r2SCAN gives cubic ZrSb (Fm-3m, #225) an electronic DOS in a window of about ±0.2 eV centered on the Fermi energy of 0.642 states/eV per atom and a mean Fermi speed of 6.097 10⁵ m/s.
r2SCAN predicts that bcc Li (P = 2 GPa) has an electronic DOS in a window of about ±0.2 eV centered on the Fermi energy of 0.423 states/eV per atom, a mean Fermi speed of 9.219 10⁵ m/s, a Drude plasma energy ħω_p averaged over directions of 7.259 eV and a direction-averaged ρλ of 8.879 10⁻¹⁶ Ω m². Experimentally, Li (Im-3m) at ambient pressure has a plasma energy of 6.4 eV (by fitting optical data).
vdW-DF-cx gives Hf2TiN3 (P-3m1) (on the lattice of Hf2TiC3) an electronic DOS in a window of about ±0.2 eV centered on the Fermi energy of 0.374 states/eV per atom.
PBEsol predicts that TiAgIr2 (P4/mmm) has an electronic DOS in a window of about ±0.2 eV centered on the Fermi energy of 0.775 states/eV per atom, a mean Fermi speed of 3.115 10⁵ m/s, an arithmetic mean of the Voigt and Reuss shear moduli of 119.1 GPa, a Hill-averaged Young's modulus of 308.8 GPa, an elastic tensor component C11 of 373.3 GPa and an elastic tensor component C12 of 184.6 GPa.
PBE gives SnGe (P-3m1) an electronic DOS in a window of about ±0.2 eV centered on the Fermi energy of 0.236 states/eV per atom and a mean Fermi speed of 4.045 10⁵ m/s.
PBEsol predicts that cubic NaAu (Fd-3m, #227) (at the lattice parameters of NaIn) has an electronic DOS in a window of about ±0.2 eV centered on the Fermi energy of 0.351 states/eV per atom, a mean Fermi speed of 6.464 10⁵ m/s, a Drude plasma energy ħω_p averaged over directions of 4.413 eV and a direction-averaged ρλ of 19.27 10⁻¹⁶ Ω m².
PBEsol gives trigonal LaSi2Ge2 (P-3m1, #164) an electronic DOS in a window of about ±0.2 eV centered on the Fermi energy of 0.550 states/eV per atom, an arithmetic mean of the Voigt and Reuss shear moduli of 32.64 GPa, a Hill-averaged Young's modulus of 85.57 GPa, an elastic tensor component C11 of 105.7 GPa, an elastic tensor component C12 of 72.87 GPa and an elastic tensor component C13 of 52.35 GPa.
LDA gives trigonal AgSn (P-3m1, #164) (at the lattice parameters of AgAl) (remark: doubtful) an electronic DOS in a window of about ±0.2 eV centered on the Fermi energy of 0.357 states/eV per atom and a mean Fermi speed of 10.31 10⁵ m/s.
PBE gives tetragonal ZrS (P4/nmm, #129) (+2.25% [100]/[001] shear strain) (remark: doubtful: the cells may differ in a second way, such as a distortion that only some of them made, so their differences needn't come from the stated change) an electronic DOS in a window of about ±0.2 eV centered on the Fermi energy of 0.578 states/eV per atom, a mean Fermi speed of 4.414 10⁵ m/s, an E_strained − E_unstrained of -1.559 meV/atom and a shearing stress of 0.109 GPa.
r2SCAN gives tetragonal TaGeSi (P4/nmm, #129) an electronic DOS in a window of about ±0.2 eV centered on the Fermi energy of 0.260 states/eV per atom, a Drude plasma energy ħω_p averaged over directions of 5.713 eV, an in-plane Drude plasma frequency of 6.119 eV, an intraband plasma energy for polarisation parallel to the c axis of 4.797 eV, a direction-averaged ρλ of 13.41 10⁻¹⁶ Ω m² and a bulk resistivity × MFP, basal plane of 12.06 10⁻¹⁶ Ω m².
PBE gives cubic IrSn2 (Fm-3m, #225) an electronic DOS in a window of about ±0.2 eV centered on the Fermi energy of 0.480 states/eV per atom.
RPBE predicts that δ-AuSn ((11-20) in-plane biaxial strain of +1%) has an electronic DOS in a window of about ±0.2 eV centered on the Fermi energy of 0.318 states/eV per atom and a mean Fermi speed of 11.50 10⁵ m/s.
optB88-vdW gives γ-TiAl (P4/mmm, #123) ((001)-plane biaxial strain: +3%, cell clamped out of plane) an electronic DOS in a window of about ±0.2 eV centered on the Fermi energy of 0.945 states/eV per atom, a mean Fermi speed of 3.524 10⁵ m/s, a Drude plasma energy ħω_p averaged over directions of 4.563 eV, an in-plane Drude plasma frequency of 4.764 eV, an intraband plasma energy for polarisation parallel to the c axis of 4.132 eV and a direction-averaged ρλ of 9.442 10⁻¹⁶ Ω m².
RPBE gives rock-salt ScS ((111)-plane biaxial strain: +3%, cell clamped out of plane) an electronic DOS in a window of about ±0.2 eV centered on the Fermi energy of 0.615 states/eV per atom, a mean Fermi speed of 6.358 10⁵ m/s, a Drude plasma energy ħω_p averaged over directions of 5.954 eV, an in-plane Drude plasma frequency of 5.959 eV, an intraband plasma energy for polarisation parallel to the c axis of 5.945 eV and a direction-averaged ρλ of 9.438 10⁻¹⁶ Ω m².
r2SCAN predicts that cubic NaAg2 (Fd-3m, #227) has an electronic DOS in a window of about ±0.2 eV centered on the Fermi energy of 0.274 states/eV per atom.
r2SCAN predicts that NaCl-type HfC (P = 4 GPa) has an electronic DOS in a window of about ±0.2 eV centered on the Fermi energy of 0.121 states/eV per atom, a Drude plasma energy ħω_p averaged over directions of 3.680 eV and a direction-averaged ρλ of 27.74 10⁻¹⁶ Ω m².